Calculated properties

* cubic lanthanum aluminate, +0.5% (001) biaxial strain: PBE+D3(BJ) volume 11.0 Å³/atom; vs experiment: unstrained LaAlO3 (Pm-3m): volume = 11.08 Å³/atom (diffraction)
* Ni7Ru2Fe2Mn in Pmmm: PBE volume 11.7 Å³/atom
* RuCo2O4 in Imma, uniaxial strain ε = +2% along [010]: PBE volume 10.3 Å³/atom
* CuGaO2 in P3m1: PBE+U volume 12.4 Å³/atom; vs experiment: CuGaO2 (R-3m): volume = 11.32 Å³/atom (diffraction)
* Ga2CuAuO4 in P-6m2, P = 3 GPa: PET-OMat-S (machine-learned potential) volume 11.7 Å³/atom
* Ni3PdGeSi in Pmma, P = 4.5 GPa: r²SCAN volume 12.0 Å³/atom
* rutile tin dioxide: LDA volume 12.2 Å³/atom; vs experiment: volume = 11.97 Å³/atom (diffraction)
* SnNF in F-43m: PET-MAD-S 1.6 (machine-learned potential) volume 11.8 Å³/atom